{"formula": "Fe2RuCoSr2Si4", "sg": "C222, #21", "xc": "PBEsol", "remark": "without LO-TO splitting", "highest phonon wavenumber at q = 0 (without LO–TO splitting) [cm⁻¹]": 420}
{"formula": "GaCuZn4As", "sg": "P4/mmm, #123", "xc": "SevenNet-0 (machine-learned potential)", "remark": "without LO-TO splitting", "highest phonon wavenumber at q = 0 (without LO–TO splitting) [cm⁻¹]": 155}
{"formula": "Ir5Pt3", "sg": "P4/mmm", "case": "at 5 GPa", "xc": "HSE06", "remark": "without LO-TO splitting", "highest phonon wavenumber at q = 0 (without LO–TO splitting) [cm⁻¹]": 211}
{"formula": "Rh3Nb", "sg": "Pm-3m, #221", "xc": "r²SCAN", "remark": "without LO-TO splitting", "highest phonon wavenumber at q = 0 (without LO–TO splitting) [cm⁻¹]": 218}
{"formula": "Ga3InTe3Se", "sg": "P3m1, #156", "case": "-0.75% (0001) biaxial strain", "xc": "r2SCAN+D3(BJ)", "remark": "without LO-TO splitting", "highest phonon wavenumber at q = 0 (without LO–TO splitting) [cm⁻¹]": 291}
{"formula": "K5H4Cl", "sg": "Immm, #71", "xc": "PBEsol", "remark": "without LO-TO splitting", "highest phonon wavenumber at q = 0 (without LO–TO splitting) [cm⁻¹]": 715}
{"formula": "Zr2ScMgN", "sg": "P4/mmm, #123", "xc": "HSE06", "remark": "without LO-TO splitting", "highest phonon wavenumber at q = 0 (without LO–TO splitting) [cm⁻¹]": 527}
{"formula": "GaGd3O", "sg": "Pm-3m, #221", "case": "uniaxial strain ∥ [001]: -1.2%", "xc": "r²SCAN", "remark": "not the ground state; without LO-TO splitting", "highest phonon wavenumber at q = 0 (without LO–TO splitting) [cm⁻¹]": 385}
{"formula": "Zn2Hg2CdSe5", "sg": "R3m, #160", "case": "+3.6% (0001) biaxial strain", "xc": "PET-OMAD-S (machine-learned potential)", "remark": "without LO-TO splitting", "highest phonon wavenumber at q = 0 (without LO–TO splitting) [cm⁻¹]": 216}
{"formula": "MnCo2Pd", "sg": "P4mm", "case": "at 3 GPa", "xc": "PBEsol", "remark": "without LO-TO splitting", "highest phonon wavenumber at q = 0 (without LO–TO splitting) [cm⁻¹]": 275}
{"formula": "PbTa2", "sg": "I4/mmm, #139", "case": "-3.6% (110) biaxial strain", "xc": "r²SCAN", "remark": "without LO-TO splitting", "highest phonon wavenumber at q = 0 (without LO–TO splitting) [cm⁻¹]": 188}
{"formula": "ZnHg2MgSe4", "sg": "R3m, #160", "case": "with the lattice vectors of MgHg2ZnS4", "xc": "PET-OMAD-S (machine-learned potential)", "remark": "without LO-TO splitting", "highest phonon wavenumber at q = 0 (without LO–TO splitting) [cm⁻¹]": 355}
{"formula": "BeZn4Se4Te", "sg": "Cm", "xc": "r²SCAN", "remark": "without LO-TO splitting", "highest phonon wavenumber at q = 0 (without LO–TO splitting) [cm⁻¹]": 463}
{"formula": "Bi3SbS3Te3", "sg": "Pm, #6", "xc": "rVV10", "remark": "without LO-TO splitting", "highest phonon wavenumber at q = 0 (without LO–TO splitting) [cm⁻¹]": 216}
{"formula": "CuTe", "sg": "P42/mnm, #136", "xc": "HSE06", "remark": "without LO-TO splitting", "highest phonon wavenumber at q = 0 (without LO–TO splitting) [cm⁻¹]": 205}
{"formula": "ZrS2", "sg": "R-3m, #166", "case": "-1% (0001) biaxial strain", "xc": "rVV10", "remark": "without LO-TO splitting", "highest phonon wavenumber at q = 0 (without LO–TO splitting) [cm⁻¹]": 339, "experimental value": "unstrained ZrS2 (1T trigonal, P-3m1): highest zone-centre phonon = 334 cm⁻¹ (300 K, micro-Raman spectroscopy)"}
{"formula": "GeAs4STe6", "sg": "P-3m1", "xc": "r2SCAN+rVV10", "remark": "without LO-TO splitting", "highest phonon wavenumber at q = 0 (without LO–TO splitting) [cm⁻¹]": 236}
{"formula": "Ti2NbTa3C6", "sg": "P3m1, #156", "xc": "PBEsol", "remark": "without LO-TO splitting", "highest phonon wavenumber at q = 0 (without LO–TO splitting) [cm⁻¹]": 713}
{"formula": "CuHg2InS4", "sg": "Cm", "case": "on the lattice of CuHg2InSe4", "xc": "PBEsol", "remark": "without LO-TO splitting", "highest phonon wavenumber at q = 0 (without LO–TO splitting) [cm⁻¹]": 256}
{"formula": "Ga2PSb", "sg": "I-42d", "xc": "r²SCAN", "remark": "without LO-TO splitting", "highest phonon wavenumber at q = 0 (without LO–TO splitting) [cm⁻¹]": 355}
{"formula": "Ga7PAs6", "sg": "I-4m2, #119", "xc": "MACE-MPA-0 (machine-learned potential)", "remark": "without LO-TO splitting", "highest phonon wavenumber at q = 0 (without LO–TO splitting) [cm⁻¹]": 334}
{"formula": "ZrHfN2O", "sg": "I4mm, #107", "case": "at p = 3 GPa", "xc": "PBEsol", "remark": "without LO-TO splitting", "highest phonon wavenumber at q = 0 (without LO–TO splitting) [cm⁻¹]": 800}
{"formula": "TiRu2RhAl2", "sg": "Cmmm", "case": "+2.4% uniaxial strain along [010], other dimensions held", "xc": "MACE-MPA-0 (machine-learned potential)", "remark": "without LO-TO splitting", "highest phonon wavenumber at q = 0 (without LO–TO splitting) [cm⁻¹]": 300}
{"formula": "SnCuGe2O6", "sg": "R3, #146", "xc": "r2SCAN+rVV10", "remark": "without LO-TO splitting", "highest phonon wavenumber at q = 0 (without LO–TO splitting) [cm⁻¹]": 642}
{"formula": "Ga2NiRuCa", "sg": "I-4m2, #119", "xc": "HSE06", "remark": "without LO-TO splitting", "highest phonon wavenumber at q = 0 (without LO–TO splitting) [cm⁻¹]": 294}
{"formula": "spinel CdIn2O4", "sg": "Fd-3m", "case": "+2.4% biaxial strain in the (111) plane", "xc": "r²SCAN", "remark": "without LO-TO splitting", "highest phonon wavenumber at q = 0 (without LO–TO splitting) [cm⁻¹]": 579}
{"formula": "B7N4P3", "sg": "I-4m2, #119", "case": "at p = 3 GPa", "xc": "r²SCAN", "remark": "without LO-TO splitting", "highest phonon wavenumber at q = 0 (without LO–TO splitting) [cm⁻¹]": 1086}
{"formula": "TaK3SeTe3", "sg": "R3m, #160", "case": "uniaxial strain ∥ [1-100]: +1.6%", "xc": "r²SCAN", "remark": "without LO-TO splitting", "highest phonon wavenumber at q = 0 (without LO–TO splitting) [cm⁻¹]": 281}
{"formula": "InNi2Zr", "sg": "P63/mmc, #194", "xc": "PBEsol", "remark": "without LO-TO splitting", "highest phonon wavenumber at q = 0 (without LO–TO splitting) [cm⁻¹]": 233}
{"formula": "ZnCdMgSe3", "sg": "R3m, #160", "xc": "r²SCAN", "remark": "without LO-TO splitting", "highest phonon wavenumber at q = 0 (without LO–TO splitting) [cm⁻¹]": 297}
{"formula": "GaAlBN3", "sg": "Imm2", "xc": "MACE-MPA-0 (machine-learned potential)", "remark": "without LO-TO splitting", "highest phonon wavenumber at q = 0 (without LO–TO splitting) [cm⁻¹]": 911}
{"formula": "AuGePSe", "sg": "R3m, #160", "xc": "HSE06", "remark": "without LO-TO splitting", "highest phonon wavenumber at q = 0 (without LO–TO splitting) [cm⁻¹]": 423}